First-principles data

## Bi(IO$_{3}$)$_{2}$Cl (P$\bar{3}$)
vdW-DF3-opt2 results
formation enthalpy: -0.6 eV atom⁻¹

## VIrGe (Pnma), nonmagnetic calculation
DFT-r2SCAN results
formation enthalpy: -0.3 eV atom⁻¹

## CaBeF4 (Cmcm)
DFT-r2SCAN results
formation enthalpy: -3.9 eV atom⁻¹

## copper dichromate (C2/c)
DFT-r2SCAN results
formation enthalpy: -1.5 eV atom⁻¹

## CaGaSi (I41md)
DFT-r2SCAN results
formation enthalpy: -0.5 eV atom⁻¹

## NbNi$_{3}$ (Pmmn)
DFT-PBE results
formation enthalpy: -0.3 eV atom⁻¹
measured: formation enthalpy = -130 kJ/mol (give or take 0.049, by calorimetry)

## Y2Be2SiO7 (P21)
DFT (LDA) results
formation enthalpy: -3.5 eV atom⁻¹

## SrAl2Te4 (I422)
r2SCAN+rVV10 results
formation enthalpy: -1.0 eV atom⁻¹

## Bi$_{2}$PoO$_{4}$Cl$_{2}$ (I4/mmm)
r2SCAN+rVV10 results
formation enthalpy: -1.4 eV atom⁻¹

## alpha-SnSe (Pnma)
r2SCAN+rVV10 results
formation enthalpy: -0.5 eV atom⁻¹
measured: formation enthalpy = -83.27 kJ/mol (298 K, Knudsen effusion mass spectrometry)

## BaSiAs$_{2}$ (I$\bar{4}$m2)
DFT-r2SCAN results
formation enthalpy: -0.6 eV atom⁻¹

## SrPbTi$_{2}$O$_{6}$ (R3)
DFT-r2SCAN results
formation enthalpy: -3.0 eV atom⁻¹